HSE06 run on zircon-type DyAsO4(1 1 0) surface, 5.0-Å-thick slab (remark: doubtful) finished: calculated band gap = 5.28 eV
r²SCAN run on NbRu2Al (Fm-3m), V substituting for Ru, 1 in 16 finished: lattice constant a = 6.162 Å, mean distance from the doped site to its 8 nearest neighbours = 2.689 Å, change in volume per atom = 0.394 %
r²SCAN run on AlBN2 (P3m1, No. 156), neutral B vacancy, 36-atom simulation cell (remark: doubtful) finished: largest spin moment on one atom = 0.514 μB
r²SCAN+D3(BJ) run on Ta2CSeS (P2/m, No. 10) finished: volume = 16.6 Å³/atom
PBEsol run on SrIrIn2Ga2 (Pmma, No. 51) finished: lowest optical phonon at the zone centre (negative if imaginary) = 65.65 cm⁻¹
HISS run on CsInBr3 (R-3), Al substituting for In (site 1 of 2), 1 in 6 finished: calculated widest gap near the Fermi level = 1.864 eV, calculated gap between filled and empty levels = 1.864 eV
PBEsol run on VMo11, (001) film, about 13 Å thick ({110} on the underlying cubic axes), with W for the outermost Mo finished: mean distance to the nearest neighbour = 2.651 Å, height between the outermost atoms = 10.91 Å, distance from a replaced site to the nearest atom of the rest of the film = 2.620 Å
PBEsol run on BaSrMg2Bi4 (I4mm, No. 107), As dopant on a Bi site (site 2 of 3), 1 out of 20 finished: substitution energy = -0.44 eV
PBEsol run on NbMoAlC (P63mc), neutral Al vacancy, 32-atom cell, from the pure elements (remark: doubtful) finished: formation energy = 2.75 eV
optPBE-vdW run on ErTiGe (P4/nmm, No. 129) finished: volume = 21.4 Å³/atom [experimental value: volume 20.22 Å³/atom (diffraction)]
HSE06 run on TaWMo5 (I4mm, No. 107), Ti dopant on a Mo site (site 1 of 5), 1 out of 25 finished: substitution energy = 0.29 eV
r²SCAN run on Ra2PbTeO6 (Fm-3m, No. 225), Bi dopant on a Pb site, 1 out of 4 (remark: doubtful) finished: substitution energy = 1.28 eV
PBEsol run on Zn6S2Se3Te (P-4m2, No. 115), neutral antisite Te on the Se sublattice (site 1 of 2), 24-atom simulation cell, with respect to the elemental phases finished: formation energy = 0.71 eV
HSEsol run on CaNi2Zn3 (P6/mmm, No. 191) (remark: doubtful) finished: density of states within about 0.4 eV of the Fermi level = 0.353 states/eV per atom
PBEsol run on Mn5Ni(10-10) surface (P-62m, No. 189), 3.7-Å-thick slab finished: mean distance to the nearest neighbour = 2.233 Å, distance between the film's outermost nuclei = 2.240 Å, shortest distance between two atoms = 2.143 Å
HSE06 run on NaCd2GaO4 (I-42m), neutral O interstitial, 40-atom cell finished: calculated widest gap near the Fermi level = 2.222 eV, calculated gap between filled and empty levels = 2.222 eV